First-principles data

1. monoclinic RbCN: DFT-PBEsol D_calc 2.376 g cm⁻³, mean nearest-neighbour distance 1.777 Å, average of the 6 shortest interatomic distances from the Rb site 3.081 Å; vs experiment: RbCN (Fm-3m): density 2.3 g/cm³
2. hcp Pb, started as C2/m: DFT-PBEsol D_calc 11.58 g cm⁻³, mean nearest-neighbour distance 3.465 Å, cell length a 3.465 Å, c-axis lattice parameter 5.715 Å, smallest separation between any lead atom and another atom 3.465 Å; vs experiment: a = 3.48, c = 5.59 Å (diffraction); Pb (fcc, Fm-3m): density 11.4 g/cm³ (298 K)
3. trigonal TaNb3Ti2C3 (space group No. 156): DFT-r2SCAN D_calc 7.966 g cm⁻³, mean nearest-neighbour distance 2.167 Å, cell length a 3.099 Å, c-axis lattice parameter 14.82 Å, average of the 3 shortest interatomic distances from the Ti site 2.144 Å
4. sphalerite (ZnS), +1% uniaxial strain along [001]: DFT-r2SCAN D_calc 4.125 g cm⁻³, mean nearest-neighbour distance 2.336 Å, minimum first-shell coordination distance d_min of S 2.336 Å, longest S–X distance (X = first-shell neighbor) 2.336 Å, mean transverse strain ε_trans -0.370 %; vs experiment: unstrained ZnS (sphalerite, F-43m): density 4.09 g/cm³